Computed values

| Crystal | Symmetry | Case | measured | Method | Remark | Result |
|---|---|---|---|---|---|---|
| Mo₃Se₂S₂ | C2/m, no. 12 | - | - | vdW-DF | - | mean density of states in a window of roughly ±0.2 eV centred on EF 0.737 states/eV per atom |
| Ta₂MoS₅Se | Cm, no. 8 | +3% shear strain between [100] and [010] | - | LDA | - | mean density of states in a window of roughly ±0.2 eV centred on EF 0.619 states/eV per atom |
| ordered In₀.₅Al₁.₅NAs | Cm, no. 8 | at 3 GPa | - | OFR2 | - | mean density of states in a window of roughly ±0.2 eV centred on EF 0.055 states/eV per atom |
| TiCo₂Sn | P4/mmm, no. 123 | +1% biaxial strain in the (001) plane, other dimensions held | unstrained TiCo2Sn (Fm-3m): ordered moment 1.03 μB (for Co, Moment per Co) | PBEsol | - | mean density of states in a window of roughly ±0.2 eV centred on EF 0.749 states/eV per atom; mean Fermi speed 1.933 10⁵ m/s; spin polarisation near the Fermi level -33.42 %; maximum site-projected spin moment 0.795 Bohr magnetons; total energy per atom referenced to zero strain 3.243 meV atom⁻¹; average in-plane normal stress (+ tensile, − compressive) 3.600 GPa |
| Y₂ZrN₃ | P3̄m1, no. 164 | - | - | HSE06 | - | mean density of states in a window of roughly ±0.2 eV centred on EF 0.154 states/eV per atom |
| TiVCSi | P3̄m1, no. 164 | -2.4% uniaxial strain along [0001] | - | PBEsol | - | mean density of states in a window of roughly ±0.2 eV centred on EF 0.421 states/eV per atom; total energy per atom referenced to zero strain 5.943 meV atom⁻¹; uniaxial stress (tension positive) -6.963 GPa |
| SmYCo | Immm, no. 71 | -1% biaxial strain in the (100) plane | - | PBEsol | doubtful | mean density of states in a window of roughly ±0.2 eV centred on EF 3.623 states/eV per atom; spin polarisation near the Fermi level 78.08 %; maximum site-projected spin moment 5.536 Bohr magnetons; total energy per atom referenced to zero strain 1.026 meV atom⁻¹; average in-plane normal stress (+ tensile, − compressive) -0.631 GPa |
| orthorhombic PdGe | - | at 5 GPa | - | r²SCAN | - | mean density of states in a window of roughly ±0.2 eV centred on EF 0.225 states/eV per atom |
| Cu₃Rh | P6₃/mmc, no. 194 | - | - | PBEsol | - | mean density of states in a window of roughly ±0.2 eV centred on EF 0.841 states/eV per atom |
| PbSnZnSe3 | I4mm | - | - | LDA | - | mean density of states in a window of roughly ±0.2 eV centred on EF 0.125 states/eV per atom |
| NiSi | C2/m, no. 12 | - | - | BEEF-vdW | - | mean density of states in a window of roughly ±0.2 eV centred on EF 0.338 states/eV per atom |
| V₅MnSi₂ | P4̄m2, no. 115 | +1.5% uniaxial strain along [001], other dimensions held | - | AM05 | - | mean density of states in a window of roughly ±0.2 eV centred on EF 0.723 states/eV per atom |
| SrNi₂P₂ | I4/mmm, no. 139 | +2.4% biaxial strain in the (110) plane, other dimensions held | - | r²SCAN | - | mean density of states in a window of roughly ±0.2 eV centred on EF 0.606 states/eV per atom; total energy per atom referenced to zero strain 9.733 meV atom⁻¹; average in-plane normal stress (+ tensile, − compressive) 3.727 GPa |
| TiFe₄In | F4̄3m, no. 216 | - | - | r²SCAN+rVV10 | doubtful | mean density of states in a window of roughly ±0.2 eV centred on EF 0.751 states/eV per atom; spin polarisation near the Fermi level -29.92 %; maximum site-projected spin moment 2.399 Bohr magnetons |
| YbScRh₂Te₂ | P4̄m2, no. 115 | +0.5% biaxial strain in the (001) plane | - | PBEsol | doubtful: two programs disagree under PBEsol | mean density of states in a window of roughly ±0.2 eV centred on EF 0.575 states/eV per atom |
| SrAu₂B₂ | Fddd, no. 70 | on the lattice of SrIr2B2 | - | PBEsol | - | mean density of states in a window of roughly ±0.2 eV centred on EF 0.348 states/eV per atom |
| CoNiCu3Al5 | P4mm | - | - | MS-B86bl | - | mean density of states in a window of roughly ±0.2 eV centred on EF 0.197 states/eV per atom; spin polarisation near the Fermi level 12.61 %; maximum site-projected spin moment 0.761 Bohr magnetons |
| Au3Pd | I4/mmm | on the lattice of Au3Cu | - | r²SCAN | - | mean density of states in a window of roughly ±0.2 eV centred on EF 0.292 states/eV per atom; Hill shear modulus 38.08 GPa; E_Hill 107.5 GPa; elastic stiffness constant C11 231.3 GPa; elastic stiffness constant C12 191.4 GPa; elastic stiffness constant C13 187.2 GPa |
| Ga4AlN2As3 | R3m | at 15 GPa | - | PBEsol | - | mean density of states in a window of roughly ±0.2 eV centred on EF 0.096 states/eV per atom |
| FeRh₄CuGa₂ | P4/mmm, no. 123 | - | - | MGGAC | - | mean density of states in a window of roughly ±0.2 eV centred on EF 0.383 states/eV per atom; spin polarisation near the Fermi level -28.06 %; maximum site-projected spin moment 3.447 Bohr magnetons |
| rock salt PuSb | - | - | ordered moment 0.75 μB (NaCl type, for Pu, ferromagnetic phase) | LDA (VWN) | - | mean density of states in a window of roughly ±0.2 eV centred on EF 4.694 states/eV per atom; mean Fermi speed 0.607 10⁵ m/s; spin polarisation near the Fermi level 97.41 %; maximum site-projected spin moment 4.825 Bohr magnetons |
| MoSiO₂ | P3m1, no. 156 | at 4 GPa | - | MS-PBEl | - | mean density of states in a window of roughly ±0.2 eV centred on EF 0.293 states/eV per atom; mean Fermi speed 5.969 10⁵ m/s |
| HfFe4Zr | F-43m | +1% uniaxial strain along [001] | - | r²SCAN+rVV10 | - | mean density of states in a window of roughly ±0.2 eV centred on EF 0.531 states/eV per atom; spin polarisation near the Fermi level 3.50 %; maximum site-projected spin moment 2.464 Bohr magnetons; orbital moment m_orb of the most strongly magnetic element 0.047 Bohr magnetons; total energy per atom referenced to zero strain 0.909 meV atom⁻¹; uniaxial stress (tension positive) 2.004 GPa |
| Sr₄CaZn | P4/mmm, no. 123 | - | - | PBEsol | - | mean density of states in a window of roughly ±0.2 eV centred on EF 1.130 states/eV per atom |